| crystal | space group | system | functional | remark | V/N [Å3/atom] | measured |
|---|---|---|---|---|---|---|
| rhombohedral ordered In0.25Ga0.5Al0.25Sb | R3m | -3% [0001] uniaxial strain | SevenNet-0 (machine-learned potential) | - | 31.4 | - |
| MgCu2ZnO4 | P3m1 | - | SevenNet-0 (machine-learned potential) | - | 12.0 | - |
| tetragonal copper gallium oxide | I4mm | external pressure of 8 GPa | PBE+D3(BJ) | - | 11.5 | CuGaO2 (R-3m) at ambient pressure: volume = 11.32 Å³/atom (diffraction) |
| NbSi3C4 | P3m1 | - | PBE | - | 11.5 | - |
| orthorhombic aluminum tantalate | Cmc21 | - | SevenNet-l3i5 (machine-learned potential) | - | 12.2 | AlTaO4 (C2/m): volume = 11.73 Å³/atom (diffraction) |
| trigonal ordered SnS1.5Se0.5 | P3m1 | - | PBE+D3(BJ) | - | 23.3 | - |
| trigonal CuP2BiSe6 | P-31c | +0.75% [11-20] uniaxial strain | MACE-MPA-0+D3(BJ) (machine-learned potential) | - | 24.4 | unstrained CuP2BiSe6 (P-31c): volume = 24.57 Å³/atom (293 K, diffraction) |
| tetragonal ordered Ge0.1Si0.9 | I-4 | - | MACE-MPA-0 (machine-learned potential) | - | 20.7 | - |
| tetragonal Ti2Ag | I4/mmm | - | EAM (force field) | - | 17.9 | - |
| rhombohedral ordered Ta0.4Nb0.6N | R-3m | external pressure of 5 GPa | PBE | - | 10.6 | - |
| 8H-zinc sulfide | - | +1.2% equibiaxial strain in (0001) | Stillinger-Weber (force field) | - | 20.0 | unstrained ZnS (8-layer polytype, P63mc): volume = 19.71 Å³/atom (diffraction) |
| trigonal Ge5C7 | P3m1 | -3% equibiaxial strain in (0001) | rVV10 | - | 11.3 | - |
| monoclinic ordered PdNiSi0.5Ge1.5 | Pm | +3.6% equibiaxial strain in (001) | PBEsol | - | 14.7 | - |
| hexagonal ordered Ta0.5Nb0.5N | P-6m2 | - | PET-MAD-S 1.6 (machine-learned potential) | - | 10.8 | - |
| tetragonal RuCoAl2 | P4/mmm | - | PBEsol | - | 12.4 | - |
| beta-Si3N4 | P63/m | -1% biaxial strain in the (10-10) plane | GFN1-xTB (tight binding) | - | 11.2 | unstrained Si3N4 (P63/m): volume = 10.39 Å³/atom (150 K, diffraction) |
| monoclinic ordered Cs0.5Na1.5Se3 | Cm | - | PBEsol | - | 27.3 | - |
| tetragonal TiHfCN | P4/mmm | - | r2SCAN | - | 11.1 | - |
| orthorhombic GaSn4 | Ccce | - | PBEsol | - | 25.7 | - |
| tetragonal BiOI | P4/nmm | - | r2SCAN+D3(BJ) | - | 24.5 | volume = 24.34 Å³/atom (295 K, diffraction) |
| trigonal BaSr2Ti3O9 | P-3m1 | -2% equibiaxial strain in (0001) | MACE-MPA-0 (machine-learned potential) | - | 12.2 | - |
| hexagonal CoPtCu6 | P-6m2 | - | PBEsol | - | 11.8 | - |
| orthorhombic ordered Sn0.25Ge0.75S0.25Se0.75 | Pmm2 | external pressure of 2 GPa | PET-OMat-S (machine-learned potential) | - | 23.0 | - |
| orthorhombic silver sulfide | Cmcm | -3% [100] uniaxial strain | MACE-MPA-0+D3(BJ) (machine-learned potential) | doubtful: it relaxed to a cell whose proportions differ from the given one's by over 8% | 19.1 | unstrained Ag2S (P21/c): volume = 18.90 Å³/atom (diffraction) |